Simulation summary

In2TeSe, sheet, +2% biaxial strain in its plane; r2SCAN; hole mass (harmonic mean over directions): 0.650 m_e; energy relative to the unstrained cell: 4.320 meV/atom; mean in-plane stress, positive in tension: 0.607 N/m
WMo2 in Fmmm, +2% uniaxial strain along [010], other dimensions held; EAM (force field); energy relative to the unstrained cell: 8.745 meV/atom; uniaxial stress, positive in tension: 8.722 GPa
WMoN2 in P3m1, -0.5% biaxial strain in the (10-10) plane; LDA; density of states within about 0.2 eV of the Fermi level: 0.339 states/eV per atom
SnGeSi2O8 in P2/m, +2.4% equibiaxial strain in (001); AM05; calculated band gap: 1.8 eV
zinc blende GaBi, at 2 gigapascals; PBE (remark: without LO-TO splitting); highest zone-center phonon frequency: 182 cm-1
CoFe in Cm; MACE-MPA-0 (machine-learned potential); volume: 12 Å³/atom; vs experiment: CoFe (Pm-3m): volume = 11.66 Å³/atom (diffraction)
2H-SnS2 in P-3m1; PBE+D3(BJ); volume: 23 Å³/atom
galena (PbS) in Fm-3m, at 3 GPa; PBE (remark: doubtful: the gap is so narrow that the bands may be inverted); hole mass (harmonic mean over directions): 0.106 m_e; vs experiment: PbS (Fm-3m) at ambient pressure: hole mass = 0.1 m_e (approximate)
ZrVC2 in C2/m; PBE; density of states within about 0.2 eV of the Fermi level: 0.455 states/eV per atom
zinc blende CdS in F-43m, at 4 gigapascals; HSE06; calculated smallest direct gap: 2.331 eV; vs experiment: CdS (sphalerite, F-43m) at ambient pressure: band gap = 2.42 eV (298 K)
Ca2MgPdZn in Imm2; r2SCAN; calculated band gap: 0.0 eV
CdZnTe2 in Pmm2, +1% equibiaxial strain in (001); PBE; lattice constant a: 4.557 Å; lattice constant b: 4.557 Å; lattice constant c: 19.09 Å; density: 5.442 g/cm³; mean distance to the nearest neighbour: 2.755 Å; shortest distance from Te to its first shell of neighbours: 2.707 Å
Sc2GaN3 in I4/mmm; PBEsol; shear modulus (Hill average): 144.6 GPa; Young's modulus (Hill average): 352.8 GPa; elastic constant C11: 418.0 GPa; elastic constant C12: 69.52 GPa; elastic constant C13: 137.3 GPa
In3AlO6 in R3; SevenNet-0 (machine-learned potential); shear modulus (Hill average): 64.17 GPa; Young's modulus (Hill average): 169.8 GPa; elastic constant C11: 278.1 GPa; elastic constant C12: 141.6 GPa; elastic constant C13: 103.8 GPa; elastic constant C33: 212.5 GPa
YInN2 in Cm, +3.6% biaxial (010) strain at constant perpendicular cell length; PBEsol (remark: doubtful); energy relative to the unstrained cell: 39.59 meV/atom
LiGaVS4 in Imma; PBEsol; volume: 18 Å³/atom